Formula; Space group; System; Method; Remark; Result; expt.
CoFeTaTi; F-43m, No. 216; -; DFT (PBEsol); without LO-TO splitting; highest phonon wavenumber at q = 0 (without LO–TO splitting) 257 cm⁻¹; -
Co2YSiP; I4mm, No. 107; S-on-P substitution, 1 of 5 replaced; MS-B86bl; doubtful: it includes the strain energy of another functional's geometry; substitution energy 0.74 eV; -
Ba2CuSi2O7; P-421m; -; DFT (PBEsol); -; volume per atom 15.1 A^3/atom; volume 15.19 Å³/atom (diffraction)
Al3InP2Sb2; P3m1, No. 156; (11-20) slab, 10.4 Å slab; HISS+SOC; doubtful: it includes the strain energy of another functional's geometry; surface energy σ 0.59 J m-2; -
Rh4YSi2; P42/mnm, No. 136; In-on-Si substitution, 1 of 8 replaced; DFT (r2SCAN); -; "lattice parameter along the a axis 7.634 Å; lattice constant c 3.783 Å; ⟨dNN⟩ (dopant site, 6-fold coordination) 2.608 Å; change in average atomic volume 2.418 %"; -
Ga3TiO6; R3, No. 146; -; DFT (PBEsol); -; volume per atom 10.0 A^3/atom; -
Zn8Mg12SrBa; P-6m2, No. 187; -; DFT (r2SCAN); -; volume per atom 21.5 A^3/atom; -
Rb2GeCl4Br2; I4/mmm; -; PBEsol0; doubtful; calculated largest energy gap near the Fermi level 3.282 eV; -
Rh3CoRu4; P2/m; -; DFT (r2SCAN); -; "mean bond length at the Co site for 12-fold coordination 2.652 Å; mean bond length at the Ru site for 12-fold coordination 2.665 Å"; -
Cu2LuLaO2Se2; P4mm, No. 99; neutral La-site vacancy, 32 atoms per supercell, pure elements as reference; SevenNet-0 (machine-learned potential); -; E_form 7.89 eV; -
Zn2IrRuMg2; Pm, No. 6; -; BLYP; -; "DOS near EF (about ±0.4 eV) 0.554 states/eV per atom; spin polarisation in the vicinity of the Fermi level -9.80 %; largest atomic spin magnetic moment 0.423 μ_B"; -
LaFeSn3; I4mm; (100) surface, 9.3 Å film; DFT (r2SCAN); -; net spin moment 0.35 μ_B/atom; -